With r²SCAN+D3(BJ), we obtain for Bi₂CaO₆Zr (R3, #146) a static relative permittivity of 35.9.

Calculations on Mo₃Ta (Fm-3m, #225) with GGA-PBEsol yield a ΔEf of -0.12 eV per atom.

With HSEsol, we obtain for Y2ScAg (P4mm) a cell volume per atom of 26.3 Å^3/atom.

With GGA-PBEsol, we obtain for CuHgInS₄Si (I-4, #82) a cell volume per atom of 20.6 Å^3/atom.

Calculations on As₆Mg₄SbV (Cm, #8) with r²SCAN yield a calculated density of 3.787 g/cm^3, an average distance from each atom to its closest neighbor of 2.484 Å, an a-axis lattice constant of 7.353 Å, a lattice parameter b of 12.54 Å, a unit-cell edge length c of 6.845 Å and a cell angle beta (conventional cell) of 90.47 degrees.

Calculations on H₄KNaRb₂ (Cmmm, #65) with r²SCAN yield a minimum optical phonon frequency ω_min at the Γ point (imaginary modes negative) of -86.40 cm^-1.

With r²SCAN, we obtain for sodium tetrafluoroaurate(III) (C2/m, #12) a static relative permittivity of 4.1.

With GGA-PBEsol, we obtain for BaAg3Ge (I4mm) (remark: without LO-TO splitting) a highest optical phonon frequency at Γ of 194 cm^-1.

With optB88-vdW, we obtain for PtIr2 (P-3m1) a D(E) averaged from about 0.2 eV below to about 0.2 eV above EF of 1.253 states/eV per atom and an average electron speed at the Fermi level of 4.651 10⁵ m/s.

With r²SCAN, we obtain for Zn4SnSiO8 (I-4) (remark: doubtful) an orientationally averaged effective hole mass (harmonic average) of 3.010 m_e.

With PET-OMAD-S (machine-learned potential), we obtain for CdHgSe₄Zn₂ (P3m1, #156) (+2.25% [11-20]/[1-100] shear strain) a minimum optical phonon frequency ω_min at the Γ point (imaginary modes negative) of 22.42 cm^-1.

Calculations on TaZn₄Zr (F-43m, #216) with r²SCAN+rVV10 yield a D(E) averaged from about 0.2 eV below to about 0.2 eV above EF of 0.906 states/eV per atom.

With vdW-DF2, we obtain for Cl₆CsNaSr₂ (R3, #146) a cell volume per atom of 34.2 Å^3/atom.

With PBEsol on HSE06 bands+SOC, we obtain for Ga3AlN4 (P-43m) (-0.8% uniaxial strain along [001]) (remark: doubtful) a Tr(μh)/3 at T = 300 K of 59.15 cm²/Vs, a hole mobility parallel to the applied stress at 300 K of 62.04 cm²/Vs and a mean transverse hole mobility μh (⊥ loading axis, T = 300 K) of 57.70 cm²/Vs.

Calculations on AlCo₂Ti (P4/mmm, #123) with MVS yield a D(E) averaged from about 0.4 eV below to about 0.4 eV above EF of 0.401 states/eV per atom, a spin polarization near EF of 53.26 % and a largest local spin magnetic moment μ_spin of 0.832 μ_B. Experimentally, AlCo2Ti (Fm-3m) has an ordered moment of 0.35 μB (for Co).

With HSE12s, we obtain for wurtzite cadmium monoxide (P6₃mc, #186) a calculated Eg (direct) of 1.407 eV. Measurements on CdO (Fm-3m) find a smallest direct gap of 2.22 eV (polycrystal, optical, degenerate n-type, annealed at 800 C, Burstein-shifted, photocurrent spectroscopy).

With HSE06+D3(BJ), we obtain for Cl₃IPt (C2/m, #12) ((001) in-plane biaxial strain of -1.2%) a calculated electronic band gap of 1.32 eV.

With r²SCAN, we obtain for F₆NiPd (R-3, #148) (+1.5% [0001]/[11-20] shear strain) (remark: without LO-TO splitting) a highest optical phonon frequency at Γ of 576 cm^-1.

Calculations on AlTaTi₂ (Fm-3m, #225) with MACE-MPA-0 (machine-learned potential) yield a bulk modulus B0 of 158 GPa.

Calculations on Ga₅P₃Sb₂ (R3m, #160) with HISS yield a calculated electronic band gap of 0.65 eV.

Calculations on ZrCdAg2 (I-4m2) with LDA yield a D(E) averaged from about 0.2 eV below to about 0.2 eV above EF of 0.428 states/eV per atom and an average electron speed at the Fermi level of 4.829 10⁵ m/s.

Calculations on AgCs₂F₆Pb (Fm-3m, #225) with LAK (remark: doubtful: it includes the strain energy of another functional's geometry) yield a ΔEf of -2.55 eV per atom.

With GGA-PBEsol, we obtain for Mg₃S₅Te₃Zn₅ (P3m1, #156) a CBM effective mass of 0.18 m_e.

Calculations on Al₆As₅P (P-4m2, #115) with HSE06 yield a calculated electronic band gap of 2.05 eV.